Calculated properties

According to PET-MAD-S 1.6 (machine-learned potential), Ca₂Pb₄PdPt [Amm2, #38] (remark: doubtful: it relaxed to a cell whose proportions differ from the given one's by over 8%) has a volume of 25.4 Å³/atom. According to rVV10, C₂H₁₂Ga₂N₂ [P2₁/c, #14] has a volume of 9.5 Å³/atom. At the PBEsol level, Ba₂BiDyO₆ [Fm3̄m, #225] (at 4 gigapascals) shows a volume of 15.4 Å³/atom. In the lab, Ba2BiDyO6 (Fm-3m) at ambient pressure shows a volume of 15.81 Å³/atom (diffraction). At the r2SCAN level, Al₅CoNi₄ [P3m1, #156] (at 4 gigapascals) (remark: doubtful) shows a volume of 12.2 Å³/atom. At the r2SCAN level, Nb₂O₇Sn₂ [C2/m, #12] shows a volume of 14.3 Å³/atom. At the PBEsol level, chromium diarsenide [Pnnm, #58] (parallel spins) shows a volume of 16.7 Å³/atom. According to rev-vdW-DF2, Al₅Pd₂Pt [I4/mmm, #139] has a volume of 14.7 Å³/atom. At the optPBE-vdW level, Mn2AlB2 MAB phase [Cmmm] shows a volume of 9.1 Å³/atom. Experimentally, it has a volume of 9.35 Å³/atom (diffraction). At the HSE06 level, SrAg2S2 [C2/c] shows a volume of 23.5 Å³/atom. At the r2SCAN level, dicalcium ruthenate [Cmce, #64] (at 16 gigapascals) shows a volume of 11.5 Å³/atom. In experiments on Ca2RuO4 (Pbca) at ambient pressure, the volume is 12.69 Å³/atom (diffraction). At the PET-OMat-S (machine-learned potential) level, Ge₃Sn [R3m, #160] (at 1 gigapascals) shows a volume of 26.5 Å³/atom. According to PBEsol, Al₂B₆Cr₆Ga [C2/m, #12] has a volume of 9.3 Å³/atom. At the PBEsol level, Hf₂NiSi₄V [Pmm2, #25] shows a volume of 14.5 Å³/atom. At the PET-OMat-S (machine-learned potential) level, Co2RhNi2Al5 [Amm2] (+0.5% biaxial strain in the (010) plane) shows a volume of 12.3 Å³/atom. At the vdW-DF level, bismuth chloride [Pmmn, #59] shows a volume of 29.9 Å³/atom. When BiCl3 (Pna21) is measured, the volume is 27.58 Å³/atom (diffraction). At the r2SCAN+D3(BJ) level, Al₃Ga₅Se₇Te [P3m1, #156] (ε_biax = -1.5% in the (0001) plane) shows a volume of 24.8 Å³/atom.